First-principles data

At the an optimally tuned hybrid with spin-orbit coupling level, orthorhombic Lu3TaO7 (C222_1) shows a calculated energy gap of 5.9 eV.

According to r2SCAN, cubic K2TcCl6 (Fm-3m) has a volumetric mass density of 2.70 g/cc, a signed distance to the hull of all other phases (positive above) of -111 meV/atom and a cohesive energy (E_coh) of 3.40 eV per atom.

In the lab, GeO2 (phase not stated) shows a formation enthalpy of -580 kJ/mol, or -2.004 eV/atom (298 K). According to HSE06, GeO2 (C2/m) has an E_form of -1.6 eV per atom.

According to r2SCAN, tetragonal MnSnF4 (I4_1md) has an E_form of -2.5 eV per atom.

At the r2SCAN+U level, Rb2CuTi2F12 (P21) shows an E_form of -3.2 eV per atom.

At the r2SCAN level, cubic Y7Fe6Co16 (Fm-3m) shows a volumetric mass density of 7.20 g/cc, a cohesive energy (E_coh) of 4.67 eV per atom and a total DOS at the Fermi energy of 0.81 per eV per atom.

According to r2SCAN, LaIrIn5 (P4/mmm) has a volumetric mass density of 8.87 g/cc, a signed distance to the hull of all other phases (positive above) of -37 meV/atom, a cohesive energy (E_coh) of 3.83 eV per atom and a total DOS at the Fermi energy of 0.33 per eV per atom.

According to r2SCAN+rVV10, tetragonal CsMn2Zn2As3 (P4mm) has an E_form of -0.5 eV per atom.

According to r2SCAN+U, rhombohedral CrMoF6 (R-3) has an E_form of -2.9 eV per atom.

According to r2SCAN+U, monoclinic Ni3Pd2Cl10 (C2/m) has a volumetric mass density of 3.74 g/cc and a signed distance to the hull of all other phases (positive above) of 34 meV/atom.

At the r2SCAN+rVV10 level, monoclinic Cu2NiSnSe4 (C2) shows an E_form of -0.3 eV per atom.

Experimentally, LiZnN (F-43m) has a density of 4.61 g/cm³ (antifluorite type). According to r2SCAN, LiZnN (F-43m) has a volumetric mass density of 4.98 g/cc, a signed distance to the hull of all other phases (positive above) of -96 meV/atom and a cohesive energy (E_coh) of 3.00 eV per atom.

At the r2SCAN+rVV10 level, Cd2Mn5Fe2S10 (P-1) shows a volumetric mass density of 4.56 g/cc, a signed distance to the hull of all other phases (positive above) of 115 meV/atom and a cohesive energy (E_coh) of 3.97 eV per atom.

At the r2SCAN+rVV10 level, tetragonal ZnCoSe2 (I-42d) shows a volumetric mass density of 5.40 g/cc, a signed distance to the hull of all other phases (positive above) of 22 meV/atom and a cohesive energy (E_coh) of 3.56 eV per atom.

Experiment gives NaCoF3 (Pnma) a volume of 11.83 Å³/atom (293 K, diffraction). At the r2SCAN level, perovskite NaCoF3 shows an average volume per atom of 12 A^3/atom.

According to r2SCAN, from the elastic constants, trigonal AgScTi2Te6 (P-31m) has a v_L (polycrystal) of 3.22 km s⁻¹, a polycrystalline transverse sound velocity of 1.74 km s⁻¹ and a Debye temperature θ_D calculated from elastic constants of 188 K.